{"compound": "Co2UGe2", "space_group": "I4/mmm", "method": "DFT (r2SCAN)", "formation energy per atom [eV/atom]": -0.41}
{"compound": "Fe2Ba2Ge2N", "space_group": "C2/m", "method": "DFT (r2SCAN)", "atomic volume [Å³/atom]": 22.4}
{"compound": "monoclinic wolframite NbScO4", "method": "hybrid DFT (HSE06)", "calculated minimum direct energy gap [eV]": 5.16, "calculated SOC-corrected band gap [eV]": 5.13, "experiment": "optical gap = 4.8 eV (from a fit with excitons, not a Tauc plot, at room temperature, by diffuse reflectance, on a powder)"}
{"compound": "Ti3VMo", "space_group": "P21/m", "system": "(010) surface", "method": "DFT (r2SCAN)", "specific surface energy [J/m²]": 2.18}
{"compound": "Ni5Co2Li", "space_group": "P4/mmm", "system": "point defect V_Ni×", "method": "DFT (r2SCAN)", "change in net magnetic moment per vacancy [μ_B]": -0.73}
{"compound": "NbMo3B4", "space_group": "Amm2", "method": "DFT (r2SCAN)", "magnetic moment [μ_B/atom]": 0.00}
{"compound": "BiSn4In", "space_group": "C2/m", "method": "r²SCAN+rVV10", "magnetic moment [μ_B/atom]": 0.00}
{"compound": "Ti3MgN4", "space_group": "Cmmm", "system": "point defect V_N×, at the N-rich extreme", "method": "DFT (r2SCAN)", "formation energy E_f [eV]": 3.32}
{"compound": "Mn4ZrYGe4", "space_group": "P4/mmm", "system": "(102) surface plane", "method": "DFT (r2SCAN)", "E_vac − EF [eV]": 3.85}
{"compound": "IrCd7In16Ge8As32", "space_group": "Fmm2", "method": "r²SCAN+rVV10", "B0 [GPa]": 61}
{"compound": "L21 Zn2AuCu", "system": "(110) surface plane", "method": "RPBE", "RPBE adsorption energy of H [eV]": 0.18, "*OH adsorption energy ΔE from RPBE [eV]": 0.05, "ΔE_H* − ΔE_OH* from RPBE [eV]": 0.13}
{"compound": "Ga2Rh2Sr", "space_group": "Fddd", "method": "DFT (r2SCAN)", "atomic volume [Å³/atom]": 20.4}
{"compound": "Sb2Te2S", "space_group": "R-3m", "method": "optB86b-vdW", "formation energy per atom [eV/atom]": -0.19}
{"compound": "Ga2Sr3O6", "space_group": "P1", "system": "(10-1) surface plane", "method": "r²SCAN+rVV10", "specific surface energy [J/m²]": 1.20}
{"compound": "MoTa8Tm7C16", "space_group": "P-1", "method": "DFT (r2SCAN)", "density [g/cm3]": 12.19, "energy above the lowest-energy combination of other phases [meV per atom]": 21, "Fermi-level density of states [per eV per atom]": 0.22}
{"compound": "Tb3Dy2S6", "space_group": "C2/m", "method": "DFT (r2SCAN)", "remark": "4f moments left out", "magnetic moment [μ_B/atom]": 0.00}
{"compound": "Ce3O2Se3", "space_group": "I4/mmm", "system": "temperature: 1200", "method": "PET-OMat, by classical dynamics", "linear thermal expansivity α averaged over 300–1200 K in MD with a foundation potential [ppm/°C]": 17.6}
{"compound": "SrTl2Te2", "space_group": "R-3m", "method": "hybrid DFT (HSE06)", "calculated minimum direct energy gap [eV]": 1.91, "calculated SOC-corrected band gap [eV]": 1.28}
{"compound": "TaAlO4", "space_group": "C2/m", "method": "G0W0 from r²SCAN (with r²SCAN's spin-orbit coupling added)", "calculated G0W0+SOC direct band gap [eV]": 7.04, "calculated Eg,dir − Eg (G0W0+SOC) [eV]": 0.30}
{"compound": "Al4CdAs4S", "space_group": "R3m", "method": "hybrid DFT (HSE06)", "calculated band gap Eg [eV]": 2.26}
{"compound": "Al4CdO7", "space_group": "C2/c", "system": "(111) surface plane", "method": "DFT (r2SCAN)", "specific surface energy [J/m²]": 1.35}
{"compound": "Co2MnGe", "space_group": "P4/mmm", "system": "(112) surface", "method": "DFT (r2SCAN)", "E_vac − EF [eV]": 4.13}
{"compound": "AlCu3Ti", "space_group": "R-3m", "method": "DFT (r2SCAN)", "rigidity modulus [GPa]": 41, "elastic modulus (E) [GPa]": 112}
{"compound": "Cd2Mg4N", "space_group": "I4_1/amd", "method": "DFT (r2SCAN)", "rigidity modulus [GPa]": 38.2, "elastic modulus (E) [GPa]": 95.6}
{"compound": "WZrO5", "space_group": "C2/c", "method": "DFT (r2SCAN)", "hole polaron level above the VBM [eV]": 2.19, "self-trapped hole (STH) binding energy [eV]": 0.78}
{"compound": "Co3LaSi2", "space_group": "Imma", "method": "DFT (r2SCAN)", "magnetic moment [μ_B/atom]": 0.00}
{"compound": "BiLa3S6", "space_group": "R-3", "method": "DFT (r2SCAN)", "rigidity modulus [GPa]": 18, "elastic modulus (E) [GPa]": 50}
{"compound": "perovskite OsSrO3", "space_group": "Pnma", "method": "DFT (r2SCAN)", "density [g/cm3]": 8.77, "energy above the lowest-energy combination of other phases [meV per atom]": 70, "cohesive energy of the solid [eV/atom]": 5.60, "Fermi-level density of states [per eV per atom]": 0.22}
{"compound": "PrGeSi", "space_group": "Imma", "method": "DFT (r2SCAN)", "rigidity modulus [GPa]": 21, "elastic modulus (E) [GPa]": 58}
{"compound": "Fe3MnZr2", "space_group": "R-3m", "method": "DFT (r2SCAN)", "magnetic moment [μ_B/atom]": 1.18}
{"compound": "AgCuZnSnTe4", "space_group": "I-4", "method": "a search for surface states (r²SCAN+rVV10)", "remark": "may differ on a face or cut of like energy; a narrow gap among heavy atoms, without spin-orbit coupling", "calculated energy range of the band gap covered by surface states [eV]": 0.14}
{"compound": "Ca2O2F2", "space_group": "C2/m", "method": "an estimate of Ce³⁺'s light (PBEsol ΔSCF and a learned potential's force constants, scaled to measurement)", "estimated photon energy of 5d → 4f emission from trivalent cerium [eV]": 2.55}